When Pb₂Ge₃Si₇ (space group No. 8) is calculated with r2SCAN, the density is 4.930 g cm⁻³, the average nearest-neighbor distance is 2.429 Å, the lattice parameter a is 21.65 Å, the b-axis lattice constant is 3.890 Å, the lattice constant c is 6.629 Å and the ∠(a, c) of the conventional cell is 90.20 degrees.

We ran PBE on SnZrPb₂O₆ (space group No. 225) and found that its density is 8.343 g cm⁻³, its average nearest-neighbor distance is 2.243 Å, its lattice parameter a is 8.308 Å and its Sn-site bond length averaged over the 6 nearest neighbours is 2.067 Å.

When InScYN₃ (space group No. 44) is calculated with PBEsol, the density is 6.324 g cm⁻³, the average nearest-neighbor distance is 2.286 Å, the lattice parameter a is 3.310 Å, the b-axis lattice constant is 4.695 Å, the lattice constant c is 9.824 Å and the In-site bond length averaged over the 6 nearest neighbours is 2.361 Å.

When Sc₂O₂Se (space group No. 139) is calculated with LDA, the density is 4.753 g cm⁻³, the average nearest-neighbor distance is 2.251 Å, the lattice parameter a is 3.555 Å, the lattice constant c is 11.11 Å and the Sc-site bond length averaged over the 4 nearest neighbours is 2.045 Å.

We ran PBE on AlCoNi (space group No. 216) (-2.25% biaxial strain in the (001) plane) and found that its density is 5.869 g cm⁻³, its average nearest-neighbor distance is 2.370 Å, its shortest Ni–neighbor distance in the first coordination shell is 2.370 Å, its maximum first-shell bond length around nickel is 2.370 Å and its strain perpendicular to the (001) plane is 3.406 %.

We ran PBE on AlTlBi₂O₆ (space group No. 123) and found that its density is 9.166 g cm⁻³, its average nearest-neighbor distance is 2.099 Å, its lattice parameter a is 4.057 Å, its lattice constant c is 8.204 Å and its Tl-site bond length averaged over the 6 nearest neighbours is 2.120 Å.

We ran PBE+D3(BJ) on AlP₂N₃ (space group No. 187) and found that its density is 3.111 g cm⁻³, its average nearest-neighbor distance is 1.805 Å, its lattice parameter a is 3.115 Å, its lattice constant c is 16.64 Å and its P-site bond length averaged over the 3 nearest neighbours is 1.805 Å.

When Bi₂SbS₃ (space group No. 156) is calculated with PBE+D3(BJ), the density is 6.805 g cm⁻³, the average nearest-neighbor distance is 2.802 Å, the lattice parameter a is 4.041 Å, the lattice constant c is 21.95 Å and the d_avg (S site to first-shell neighbours) is 2.821 Å.

We ran PBE on ZnSn₂Se₃ (space group No. 164) and found that its density is 6.000 g cm⁻³, its average nearest-neighbor distance is 2.881 Å, its lattice parameter a is 4.123 Å, its lattice constant c is 10.14 Å and its Zn-site bond length averaged over the 6 nearest neighbours is 2.767 Å.

When SnAlMo₆ (space group No. 200) is calculated with PBE, the density is 9.326 g cm⁻³, the average nearest-neighbor distance is 2.548 Å, the lattice parameter a is 5.046 Å and the Sn-site bond length averaged over the 12 nearest neighbours is 2.836 Å.

We ran PBEsol on Mg3RuC4 (space group Immm) and found that its density is 4.174 g cm⁻³, its average nearest-neighbor distance is 1.809 Å, its lattice parameter a is 3.409 Å, its b-axis lattice constant is 4.453 Å, its lattice constant c is 11.64 Å and its d_avg (Mg site to first-shell neighbours) is 2.361 Å.

When perovskite potassium zinc fluoride (space group No. 221) (-0.75% uniaxial strain along [001]) is calculated with r2SCAN, the density is 4.050 g cm⁻³, the average nearest-neighbor distance is 2.187 Å, the shortest Zn–neighbor distance in the first coordination shell is 2.010 Å, the maximum first-shell bond length around zinc is 2.029 Å and the strain averaged over the two transverse directions is 0.214 %. As measured, unstrained KZnF3 (perovskite, Pm-3m) has a density of 4.02 g/cm³.

When beta-mercury sulfide (space group No. 216) is calculated with PBEsol (remark: doubtful), the density is 7.565 g cm⁻³. Experiment gives it a density of 7730 kg/m³, or 7.73 g/cm³ (β, 298 K).

When TaNb3S7Te (space group Cm) is calculated with r²SCAN+D3(BJ), the density is 5.479 g cm⁻³, the average nearest-neighbor distance is 2.483 Å, the lattice parameter a is 25.89 Å, the b-axis lattice constant is 3.321 Å, the lattice constant c is 5.863 Å and the ∠(a, c) of the conventional cell is 102.6 degrees.

We ran PBE on AlGaIn₂P₄ (space group No. 156) and found that its density is 3.965 g cm⁻³, its average nearest-neighbor distance is 2.449 Å, its lattice parameter a is 4.040 Å, its lattice constant c is 13.34 Å and its P-site bond length averaged over the 4 nearest neighbours is 2.485 Å.

We ran PBEsol on Cr₃Nb₂Zr₃N₈ (space group No. 6) and found that its density is 7.389 g cm⁻³, its average nearest-neighbor distance is 2.114 Å, its lattice parameter a is 5.445 Å, its b-axis lattice constant is 3.105 Å, its lattice constant c is 9.840 Å and its ∠(a, c) of the conventional cell is 100.7 degrees.

When WSTe (space group P-6m2) is calculated with PBE+D3(BJ), the density is 9.298 g cm⁻³, the average nearest-neighbor distance is 2.570 Å, the lattice parameter a is 3.308 Å, the lattice constant c is 12.95 Å and the W-site bond length averaged over the 6 nearest neighbours is 2.570 Å.

We ran PBE on CdMgSSe (space group No. 25) and found that its density is 3.900 g cm⁻³, its average nearest-neighbor distance is 2.535 Å, its lattice parameter a is 4.212 Å, its b-axis lattice constant is 4.229 Å, its lattice constant c is 5.922 Å and its Cd-site bond length averaged over the 4 nearest neighbours is 2.624 Å.

We ran PBEsol on rhombohedral lanthanum aluminate (space group No. 167) and found that its density is 6.583 g cm⁻³, its average nearest-neighbor distance is 2.016 Å, its lattice parameter a is 5.353 Å, its lattice constant c is 13.05 Å and its La-site bond length averaged over the 12 nearest neighbours is 2.675 Å. Measurements on it find a density of 6.532 g/cm³ (perovskite, from unit-cell volume) and a = 3.79 Å (rhombohedrally distorted perovskite, pseudo-cubic cell).

We ran r2SCAN on SrC₂N₂Se₂ (space group No. 15) and found that its density is 3.381 g cm⁻³, its average nearest-neighbor distance is 1.567 Å, its lattice parameter a is 10.45 Å, its b-axis lattice constant is 6.790 Å, its lattice constant c is 8.240 Å and its ∠(a, c) of the conventional cell is 90.13 degrees.

When Hg₂SeS (space group No. 115) is calculated with PBEsol, the density is 7.833 g cm⁻³, the average nearest-neighbor distance is 2.582 Å, the lattice parameter a is 4.248 Å, the lattice constant c is 6.016 Å and the Hg-site bond length averaged over the 4 nearest neighbours is 2.603 Å.

We ran PBEsol on InY3Al2N6 (space group P3m1) and found that its density is 4.823 g cm⁻³, its average nearest-neighbor distance is 2.065 Å, its lattice parameter a is 3.514 Å, its lattice constant c is 16.73 Å and its Y-site bond length averaged over the 4 nearest neighbours is 2.207 Å.

We ran PBE on chalcopyrite lithium indium diselenide (space group No. 122) and found that its density is 4.292 g cm⁻³, its average nearest-neighbor distance is 2.586 Å, its lattice parameter a is 6.040 Å, its lattice constant c is 11.87 Å and its Se-site bond length averaged over the 4 nearest neighbours is 2.600 Å. Experimentally, it has a = 5.807, c = 11.81 Å (powder). Experimentally, LiInSe2 (orthorhombic, Pna21) has a density of 4.47 g/cm³.

We ran PBEsol on AlCa₂Li (space group No. 225) and found that its density is 1.775 g cm⁻³, its average nearest-neighbor distance is 3.260 Å, its lattice parameter a is 7.529 Å and its Ca-site bond length averaged over the 8 nearest neighbours is 3.260 Å.